Calculated properties

## Zn3BN3 (space group No. 123)
hybrid DFT (HSE06) results
remark: without LO-TO splitting
top zone-centre optical mode: 1778 cm-1

## potassium cadmium arsenide (K4CdAs2) (space group No. 166), under an applied pressure of 4 GPa
LAK results
average electron effective mass: 0.28 m0

## In5GaAs2P4 (space group C2)
DFT (r2SCAN) results
average electron effective mass: 0.06 m0

## Ca2RhAl3 (space group R-3m)
MACE-MPA-0 (machine-learned potential) results
polycrystalline shear modulus in the Voigt-Reuss-Hill approximation: 44.37 GPa
Hill-averaged Young's modulus: 110.6 GPa
elastic stiffness coefficient c11: 129.7 GPa
elastic stiffness coefficient c12: 42.36 GPa
elastic stiffness coefficient c13: 45.60 GPa
elastic stiffness coefficient c33: 128.9 GPa

## In4PN2Sb (space group No. 6)
HSE12s results
computed energy gap: 0.00 eV

## PdGeTe (space group No. 216)
PBEsol+SOC results
electronic DOS in a window of about ±0.2 eV centered on the Fermi energy: 0.206 states/eV per atom
mean carrier speed at the Fermi energy: 5.502 10⁵ m/s

## Si6CSn2Ge3 (space group No. 5), (001)-plane biaxial strain: -0.8%
DFT-PBEsol results
strain energy per atom: 1.326 meV per atom
mean in-plane stress (negative in compression): -1.319 GPa

## Ru2AuGa4 (space group I4/mmm)
HISS+SOC results
computed energy gap: 0.00 eV

## Ga2AlPAs2 (space group No. 156)
DFT-PBEsol results
elastic stiffness coefficient c13: 37.32 GPa
elastic stiffness coefficient c33: 151.4 GPa
elastic stiffness coefficient c44: 39.08 GPa
Poisson's ratio νH in the Hill approximation: 0.255
calculated Vickers hardness (empirical relation): 6.722 GPa
longitudinal wave velocity of the polycrystalline aggregate: 5.550 km s⁻¹

## InGa4Sb5 (space group Imm2)
DFT (r2SCAN) results
D_calc: 5.543 g/cm³
average nearest-neighbor distance: 2.671 Å
unit-cell edge length a: 4.393 Å
cell parameter along the b axis: 21.99 Å
c: 6.217 Å
average Sb-site bond length (4 nearest neighbors): 2.693 Å

## magnesium cadmium zinc selenide (MgCdZn2Se4) (space group No. 111)
DFT-PBEsol results
incompressibility: 57 GPa

## TiTaSi3C5 (space group No. 156)
MS2 results
remark: doubtful: it includes the strain energy of another functional's geometry
formation energy: 0.02 eV atom⁻¹

## intermetallic AuCu2Zn (space group No. 119)
DFT (r2SCAN) results
ρab (phonon-limited, 300 K): 4.464 uOhm cm
phonon-limited resistivity along the c axis at 300 K: 3.772 uOhm cm
dimensionless electron–phonon coupling λel-ph: 0.267
average distance an electron travels between collisions at 300 K: 19.19 nm

## intermetallic TaV5 (space group No. 164)
DFT-PBEsol results
remark: doubtful
electrical resistivity at 300 K: 37.5 uOhm cm

## BaMgSbF (space group No. 129)
PET-OMAD-S (machine-learned potential) results
polycrystalline shear modulus in the Voigt-Reuss-Hill approximation: 22.69 GPa
Hill-averaged Young's modulus: 56.94 GPa
elastic stiffness coefficient c11: 83.08 GPa
elastic stiffness coefficient c12: 14.66 GPa
elastic stiffness coefficient c13: 28.44 GPa
elastic stiffness coefficient c33: 46.08 GPa

## intermetallic WCo2 (space group No. 71)
rev-vdW-DF2 results
electronic DOS in a window of about ±0.2 eV centered on the Fermi energy: 1.325 states/eV per atom
mean carrier speed at the Fermi energy: 2.504 10⁵ m/s
spin polarization P close to the Fermi level: -26.88 %
largest local magnetic moment (spin contribution): 0.415 μB

## In4BP2As3 (space group No. 160)
hybrid DFT (HSE06) results
electronic DOS in a window of about ±0.2 eV centered on the Fermi energy: 0.030 states/eV per atom

## Ir4PdAuZn6 (space group I4/mmm), -1% uniaxial strain along [001]
DFT (r2SCAN) results
remark: without LO-TO splitting
top zone-centre optical mode: 237 cm-1

## MgHgSi2P4 (space group No. 82)
DFT (r2SCAN) results
average electron effective mass: 0.27 m0

## BaPdGe3 (space group I4mm)
DFT (r2SCAN) results
unit-cell edge length a: 4.589 Å
c: 10.36 Å
D_calc: 7.029 g/cm³
average nearest-neighbor distance: 2.733 Å
min. Ge–1NN distance: 2.544 Å
longest Ge–neighbour distance in the first coordination sphere: 2.725 Å
observed: a = 4.551 Å (single crystal, single-crystal X-ray diffraction)

## KCdSbBrCl5 (space group No. 1)
DFT (r2SCAN) results
remark: doubtful
harmonic mean of the directional hole effective masses: 3.794 m0

## SnTaS3Se (space group No. 156)
LAK results
computed energy gap: 0.00 eV

## Ti2CO (space group No. 160)
DFT (LDA) results
average volume per atom: 9.6 Å^3/atom

## intermetallic ZrPd3Au2 (space group No. 65), (001)-plane biaxial strain: +2%
DFT (r2SCAN) results
remark: without LO-TO splitting
top zone-centre optical mode: 189 cm-1